DFT results

- NiAgCu₂ (P2₁/m, monoclinic), -1% biaxial strain in the (010) plane: LDA+SOC density of states within about 0.2 eV of the Fermi energy 0.499 states/eV per atom
- Pt₃CoGeSi₃ (Pm, monoclinic): r2SCAN meta-GGA density of states within about 0.2 eV of the Fermi energy 0.271 states/eV per atom
- VSiC₂ (P3m1, trigonal): r2SCAN meta-GGA density of states within about 0.2 eV of the Fermi energy 0.372 states/eV per atom, modulus of rigidity (Hill average) 106.5 GPa, E_Hill 274.9 GPa, elastic stiffness constant C11 402.3 GPa, elastic stiffness constant C12 124.0 GPa, elastic stiffness constant C13 129.2 GPa
- Ti₄O₅ (I4/m, tetragonal), at 3 GPa: PW91 density of states within about 0.2 eV of the Fermi energy 0.435 states/eV per atom
- NiFe (R3̄m, rhombohedral): PW91 density of states within about 0.2 eV of the Fermi energy 0.896 states/eV per atom, avg. Fermi velocity vF 3.542 10⁵ m/s, spin polarization near the Fermi level -47.35 %, largest local magnetic moment (spin contribution) 2.459 μB; vs observed: NiFe (alloy, Fm-3m): ordered moment 2.6 μB (for Fe, neutron diffuse scattering)
- CoCu₂ (Fm3̄m, cubic): optB88-vdW (remark: doubtful: the average over energy may be far from the value at the Fermi level itself, and can even change the other way) density of states within about 0.2 eV of the Fermi energy 1.798 states/eV per atom
- ordered Ta₀.₂Nb₀.₈N (R3̄m, rhombohedral): r2SCAN+rVV10 density of states within about 0.2 eV of the Fermi energy 0.471 states/eV per atom
- ordered NiGe₀.₂₅Si₀.₇₅ (Pm, monoclinic), +3.38% shear strain between [001] and [100]: r2SCAN meta-GGA density of states within about 0.2 eV of the Fermi energy 0.282 states/eV per atom
- TiMoN₂ (P3̄m1, trigonal), at 10 GPa: GGA-PBEsol density of states within about 0.2 eV of the Fermi energy 0.251 states/eV per atom
- Ti2InC (P63/mmc), at 6 GPa: LDA (VWN) density of states within about 0.2 eV of the Fermi energy 0.304 states/eV per atom
- PtNi₃Ge₄ (Pm, monoclinic): GGA-PBEsol density of states within about 0.2 eV of the Fermi energy 0.330 states/eV per atom
- rock-salt CrN (Fm-3m): GGA-PBEsol (remark: not the ground state) density of states within about 0.2 eV of the Fermi energy 1.162 states/eV per atom, avg. Fermi velocity vF 2.500 10⁵ m/s, spin polarization near the Fermi level 55.76 %, modulus of rigidity (Hill average) 97.51 GPa, E_Hill 251.8 GPa, elastic stiffness constant C11 432.3 GPa; vs observed: Young's modulus 400 GPa (298 K); CrN (Fm-3m): C11 540 GPa (film, X-ray diffraction strain analysis of a polycrystalline coating)